| formula | space group | system | measured | functional | remark | static permittivity |
|---|---|---|---|---|---|---|
| orthorhombic NbAg3S2Te2 | Cmm2, No. 35 | - | - | r2SCAN | - | 6 |
| tetragonal Na4Cs4Po3Te | I4mm, No. 107 | - | - | PBEsol | - | 9 |
| monoclinic HgZnMgO3 | P2/m, No. 10 | uniaxial [001] strain of +2%, laterally clamped | - | PBEsol | doubtful | 18 |
| monoclinic SnCdK2S4 | C2, No. 5 | - | - | r2SCAN+D3(BJ)-ATM | - | 9 |
| cubic CoTaGe | F-43m, No. 216 | - | - | PBEsol | - | 29 |
| Ba2SrCl6 | P-62m | +4.5% shear strain between [1-100] and [0001] | - | PBEsol | - | 10 |
| CuAgB2S4 | I-4 | - | - | r2SCAN+D4 | - | 9 |
| tetragonal Zn4S3Te | I-42m, No. 121 | - | - | r2SCAN+D4 | - | 9 |
| orthorhombic Zn3Cd2S3Se2 | Imm2, No. 44 | - | - | r2SCAN+D3(BJ)-ATM | - | 9 |
| hexagonal InGaO3 | P63/mmc | -2.25% uniaxial strain along [11-20], other dimensions held | - | r2SCAN | - | 11 |
| Rb2PoI6 | I4/m | - | - | SG4 | - | 11 |
| Li2H4O2BrI | Pmm2 | +1% uniaxial strain along [001], other dimensions held | - | r2SCAN+D3(BJ) | - | 12 |
| tetragonal lithium indium selenide | I-42d, No. 122 | in the unit cell of LiGaSe2 | unstrained LiInSe2 (orthorhombic, Pna21): static permittivity 8.5 | r2SCAN | - | 8 |
| tetragonal Al2SiS | I-42d, No. 122 | - | - | r2SCAN | - | 12 |
| CdSiN2 | I-42d | at 5 GPa | - | LDA | - | 10 |
| Cs2Na2Mg4As3P | I4mm | - | - | PBEsol | doubtful | 14 |
| trigonal GaCsAsH | P3m1, No. 156 | in the unit cell of CsGaPH | - | r2SCAN | - | 10 |
| monoclinic Ca4Si2Se7S | Pm, No. 6 | ε_biax = -0.8% in the (100) plane | - | r2SCAN | - | 12 |
| CsAgF6 | R-3m | at 1.5 GPa | - | PBEsol | - | 5 |
| tetragonal CdRbP | P4/nmm, No. 129 | - | - | PBEsol | doubtful | 17 |
| trigonal LiCsTeCl6 | P312, No. 149 | - | - | PBEsol | - | 8 |
| LiYS2 | I41/amd | -1.6% biaxial strain in the (001) plane | - | PBEsol | - | 21 |
| orthorhombic Ga3Ir3TiHf2Mg3 | Imm2, No. 44 | - | - | PBEsol | doubtful | 36 |
| orthorhombic MgSrBaAs2 | Cmc21, No. 36 | at 1.5 gigapascals | - | r2SCAN | - | 15 |
| hexagonal ScKO2 | P63/mmc, No. 194 | - | - | PBEsol | - | 17 |
| monoclinic Au2RbCs3AsP | Pm, No. 6 | in the unit cell of Cs3KAu2AsP | - | PBEsol | doubtful | 14 |
| rhombohedral SnCdNa2Br6 | R3, No. 146 | - | - | r2SCAN | - | 15 |
| RhF3 | R-3c | - | - | r2SCAN | - | 7 |
| hexagonal TlYSe2 | P63/mmc, No. 194 | ε_biax = -1% in the (0001) plane | - | PBEsol | - | 22 |
| CsRbHCl | R3m | - | - | PBEsol | - | 7 |
| monoclinic HZO | Pc, No. 7 | ε_biax = +0.5% in the (001) plane | Hf0.5Zr0.5O2 (ferroelectric orthorhombic, Pca21): static permittivity 40 (film, 10 nm, C-V measurement) | r2SCAN | - | 24 |
| monoclinic Pd2RbCs3Te4 | C2, No. 5 | at 4 gigapascals | - | r2SCAN | doubtful | 9 |